{"compound": "Si7C3", "space_group": "#160", "method": "DFT (PBE)", "formation energy from the elements [eV per atom]": 0.21}
{"compound": "RhCuAl2", "space_group": "#123", "method": "DFT (PBEsol)", "Debye temperature ΘD from the average sound velocity [K]": 449.0}
{"compound": "Sc2GaAlO6", "space_group": "#8", "system": "uniaxial strain ε = +0.75% along [100]", "method": "DFT (PBEsol)", "cell volume per atom [Å^3/atom]": 11.0}
{"compound": "TaW2CN2", "space_group": "P3m1", "method": "MACE-MPA-0 (machine-learned potential)", "formation energy from the elements [eV per atom]": -0.34}
{"compound": "Ta2Nb2MoC5", "space_group": "R-3m", "method": "DFT (PBE)", "unit cell dimension a [Å]": 3.152, "unit-cell parameter c [Å]": 38.61, "ρ [g/cm3]": 10.55, "average nearest-neighbor distance [Å]": 2.224}
{"compound": "Ag3Bi2SbS6", "space_group": "#164", "method": "SevenNet-0 (machine-learned potential)", "remark": "without LO-TO splitting", "highest optical phonon frequency at Γ [1/cm]": 251}
{"compound": "infinite-layer CaCuO2", "method": "DFT (PBEsol)", "cell volume per atom [Å^3/atom]": 11.5}
{"compound": "InGaAl2O6", "space_group": "#146", "system": "biaxial ε∥ = +1.6%, (0001) plane", "method": "DFT (PBE)", "electron effective mass m* [m₀]": 0.26}
{"compound": "Sc2AlN3", "space_group": "#71", "system": "biaxial ε∥ = +3%, (001) plane", "method": "DFT (PBEsol)", "remark": "without LO-TO splitting", "highest optical phonon frequency at Γ [1/cm]": 597}
{"compound": "NiPtGeSi", "space_group": "#31", "method": "DFT (PBEsol)", "N(E) within ~0.2 eV of EF [states/eV per atom]": 0.305}
{"compound": "Mn2NiAuSb2", "space_group": "#160", "method": "WC", "N(E) within ~0.2 eV of EF [states/eV per atom]": 0.291, "spin polarization near the Fermi level [%]": 22.93, "largest on-site spin moment [μB]": 3.904}
{"compound": "LaBiAl2O6", "space_group": "#155", "system": "biaxial ε∥ = +3%, (0001) plane", "method": "DFT (PBEsol)", "cell volume per atom [Å^3/atom]": 11.3}
{"compound": "NbWMo2", "space_group": "#225", "method": "PET-OMat-S (machine-learned potential)", "modulus of rigidity (Hill average) [GPa]": 102.5, "VRH Young's modulus [GPa]": 269.9, "stiffness matrix element C11 [GPa]": 419.5, "stiffness matrix element C12 [GPa]": 157.4, "stiffness matrix element C44 [GPa]": 86.95, "polycrystalline Poisson's ratio ν (Hill average)": 0.316}
{"compound": "InScZnO4", "space_group": "#160", "method": "DFT-LDA", "electron effective mass m* [m₀]": 0.27}
{"compound": "MgSnN2", "space_group": "#46", "method": "DFT (PBE)", "ρ [g/cm3]": 4.088, "average nearest-neighbor distance [Å]": 2.034, "unit cell dimension a [Å]": 5.863, "b-axis lattice constant [Å]": 8.291, "unit-cell parameter c [Å]": 5.718, "mean bond length between the Sn site and its 4 nearest neighbours [Å]": 2.077}
{"compound": "CsMnI3", "space_group": "#194", "system": "biaxial ε∥ = +1%, (0001) plane", "method": "MACE-MPA-0 (machine-learned potential)", "cell volume per atom [Å^3/atom]": 43.5, "experiment": "unstrained CsMnI3 (P63/mmc): volume 40.42 Å³/atom (diffraction)"}
{"compound": "TaNbN2", "space_group": "#8", "system": "uniaxial strain ε = +2.4% along [001]", "method": "revPBE", "N(E) within ~0.4 eV of EF [states/eV per atom]": 0.129}
{"compound": "Hf3ZrO8", "space_group": "#111", "system": "biaxial ε∥ = -1.2%, (001) plane", "method": "PET-MAD-S 1.6+D3(BJ) (machine-learned potential)", "remark": "without LO-TO splitting", "highest optical phonon frequency at Γ [1/cm]": 752}
{"compound": "GaAlP2", "space_group": "#156", "system": "uniaxial strain ε = +1% along [1-100]", "method": "DFT (PBEsol)", "unit cell dimension a [Å]": 3.878, "unit-cell parameter c [Å]": 6.329, "ρ [g/cm3]": 3.218, "average nearest-neighbor distance [Å]": 2.365, "shortest Ga nearest-neighbour distance [Å]": 2.366, "maximum first-shell Ga–neighbour separation r_max [Å]": 2.373}
{"compound": "L10 NiPt", "method": "r2SCAN meta-GGA", "N(E) within ~0.2 eV of EF [states/eV per atom]": 1.031, "Fermi-surface average of vF [10⁵ m/s]": 3.994, "spin polarization near the Fermi level [%]": -63.24, "largest on-site spin moment [μB]": 0.930, "experiment": "Ni0.5Pt0.5 (alloy, Fm-3m): ordered moment 0.28 μB (for Ni, magnetic diffuse neutron scattering)"}
{"compound": "LaAlO3", "space_group": "#74", "system": "external pressure of 9 GPa", "method": "DFT-LDA", "cell volume per atom [Å^3/atom]": 10.1, "experiment": "LaAlO3 (Pm-3m) at ambient pressure: volume 11.11 Å³/atom (diffraction)"}
{"compound": "MoFeCuMg", "space_group": "#99", "system": "at the lattice parameters of MoFeCuIn", "method": "DFT (PBE)", "N(E) within ~0.2 eV of EF [states/eV per atom]": 0.845, "Fermi-surface average of vF [10⁵ m/s]": 2.381, "spin polarization near the Fermi level [%]": -20.35, "largest on-site spin moment [μB]": 2.146}
{"compound": "Pb4MgSnTe6", "space_group": "P-3m1", "method": "MACE-MPA-0 (machine-learned potential)", "bulk modulus K [GPa]": 39}
{"compound": "HfN", "space_group": "#194", "system": "(0001) biaxial strain, ε∥ = -3%, ε⊥ = 0", "method": "DFT-LDA", "remark": "doubtful", "Fermi-surface average of vF [10⁵ m/s]": 5.268}